DFT results

When ZrPtGe (F-43m) (-1.5% biaxial strain in the (001) plane) is calculated with GGA-PBEsol, the volume is 19 Å³ per atom. In experiments on unstrained ZrPtGe (Pnma), the volume is 16.91 Å³/atom (295 K, diffraction).

We ran r²SCAN on In2Ga2AlSb5 (I-4m2) and found that its volume is 31 Å³ per atom.

When Si (Ia-3) (+3% uniaxial strain along [001]) is calculated with r²SCAN, the volume is 19 Å³ per atom. In the lab, unstrained Si (Ia-3) shows a volume of 18.26 Å³/atom (diffraction).

We ran GGA-PBEsol on In2SnTe5 (P1) and found that its volume is 38 Å³ per atom.